Computed values

Formula, Space group, System, Theory, Remark, Result, lab value
Al6NAs5, R3, -, MACE-MPA-0 (machine-learned potential), without LO-TO splitting, highest optical phonon frequency at Γ 483 cm⁻¹, -
niobium metal (Nb), Im-3m, "biaxial ε∥ = +1.6%, (110) plane", ADP (force field), -, energy difference ΔE with respect to the unstrained lattice 6.147 meV/atom; mean in-plane stress σ∥ (positive = tensile) 3.377 GPa, -
CdZn4La6Si, Cmmm, -, HSE, -, ΔEf -0.40 eV atom⁻¹, -
V2Ca3O7, I4/mmm, -, PBEsol+DMFT, -, maximum PM-phase persistent d-shell moment 0.431 Bohr magnetons; instantaneous d-shell moment (maximum over sites) 1.572 Bohr magnetons; m*/m_band 1.677, -
Rh3IrZr4As4, P-43m, -, LDA, -, electron effective mass 0.66 m_e, -
CuNa2Br4, Cmmm, -, HSE, doubtful: it includes the strain energy of another functional's geometry, ΔEf -1.17 eV atom⁻¹, -
Zn4Au2Sc8MgLi, P2/m, -, WC, doubtful: it includes the strain energy of another functional's geometry, ΔEf -0.38 eV atom⁻¹, -
Pt4NbSe8Te2, P3m1, "biaxially strained by +2.4% in the (0001) plane, cell otherwise fixed", rMS-RPBEl, -, DOS near EF (about ±0.4 eV) 0.333 states/eV per atom, -
C5H4Cl2OS2, C2/c, -, rVV10, -, hole effective mass (harmonic mean over directions) 1.354 m_e; modulus of rigidity (Hill average) 7.79 GPa; Hill-averaged Young's modulus 19.81 GPa; νH 0.271, -
rock salt tin monotelluride, Fm-3m, uniaxial strain ε = -1.6% along [001], HSE, -, calculated minimum vertical band gap 0.155 eV; energy difference ΔE with respect to the unstrained lattice 3.433 meV/atom; uniaxial normal stress (compression negative) -2.479 GPa, "unstrained SnTe (rock salt, Fm-3m): band gap = 0.18 eV"
Sr3Ca3HfO8, C2/m, -, GGA-PBEsol, -, atomic volume 15.7 Å^3/atom, -
Mg2CdI6, C2/m, at 8 GPa, rev-vdW-DF2, -, calculated energy band gap 1.90 eV, -
Pd5Co, Cmmm, at 7.5 gigapascals, r²SCAN, "doubtful: the run may have ended in a false, metastable or unconverged electronic or spin state", magnetization M 0.67 μB/atom, -
Zn5Au, F-43m, -, RPA@r2SCAN, -, ΔE relative to Cmmm 64.00 meV/atom, -
ReO3-type tungstic oxide, -, under +4.5% shear between [110] and [001], GGA-PBEsol, -, calculated minimum vertical band gap 1.454 eV, "unstrained WO3 (P21/c): smallest direct gap = 3.5 eV (direct optical gap, photoelectrochemical)"
Al5NbTi6, Cmmm, "biaxially strained by +2.4% in the (010) plane, cell otherwise fixed", r²SCAN, -, energy difference ΔE with respect to the unstrained lattice 16.60 meV/atom; mean in-plane stress σ∥ (positive = tensile) 6.393 GPa, -
GaInPd4Nb2, Pmmm, -, GGA-PBEsol, -, DOS near EF (about ±0.2 eV) 0.638 states/eV per atom, -
AlTiO3, Pnma, -, BEEF-vdW, -, DOS near EF (about ±0.4 eV) 0.410 states/eV per atom; degree of spin polarisation around EF 99.68 %; largest single-site spin moment (m_max) 0.930 Bohr magnetons, -
C14H14N4O4, P-1, "biaxial ε∥ = +1.5%, (100) plane", r2SCAN+D3(BJ), -, calculated energy band gap 1.94 eV, -
GaScRbF7, Amm2, uniaxial strain ε = +2.4% along [001], r²SCAN, -, energy difference ΔE with respect to the unstrained lattice 1.931 meV/atom; uniaxial normal stress (compression negative) 2.247 GPa, -
Cu4Ag3Pt, Pmm2, "biaxial ε∥ = -0.75%, (010) plane", SevenNet-0 (machine-learned potential), -, energy difference ΔE with respect to the unstrained lattice 0.583 meV/atom; mean in-plane stress σ∥ (positive = tensile) -0.863 GPa, -
RbZnAuTe2, Cmme, "+2.4% biaxial strain in the (010) plane, other dimensions held", HSE, -, avg. NN distance rNN 2.902 Å; distance from gold to the closest atom in its first coordination shell 2.602 Å; largest Au–ligand distance in the first coordination shell 2.602 Å, -
ScSiSe3, R-3, -, r2SCAN+D3(BJ), -, ΔEf -1.23 eV atom⁻¹, -
PtTiGe, P4/nmm, "biaxial ε∥ = +0.75%, (001) plane", PBEsol+DMFT, -, maximum PM-phase persistent d-shell moment 0.034 Bohr magnetons; instantaneous d-shell moment (maximum over sites) 1.564 Bohr magnetons; m*/m_band 1.081, -
Al2MoTi3, P4/mmm, at 8 gigapascals, GGA-PBEsol, -, atomic volume 14.9 Å^3/atom, -
ordered Ge0.5Si0.5O2, C222_1, "biaxially strained by +1.5% in the (010) plane, cell otherwise fixed", HSE06@PBE, -, calculated minimum vertical band gap 6.308 eV, -
C12H8Br2AuN4, P-1, -, rVV10, -, atomic volume 12.6 Å^3/atom, -
SBr3, Cm, -, PET-OMAD-S+D3(BJ) (machine-learned potential), without LO-TO splitting, highest optical phonon frequency at Γ 349 cm⁻¹, -
Ni4PtCoMn4, P4/m, -, LDA, not the ground state, DOS near EF (about ±0.2 eV) 1.201 states/eV per atom; degree of spin polarisation around EF 25.05 %; largest single-site spin moment (m_max) 2.729 Bohr magnetons, -
Al3AgCo3, I4mm, -, PET-OMat-S (machine-learned potential), -, bulk modulus B 106 GPa, -
KBa2O6Br, Fm-3m, -, LDA, without LO-TO splitting, highest optical phonon frequency at Γ 679 cm⁻¹, -
V2Mo3, P4/mmm, using the Mo3Cr2 cell parameters, GGA-PBEsol, -, DOS near EF (about ±0.2 eV) 0.626 states/eV per atom, -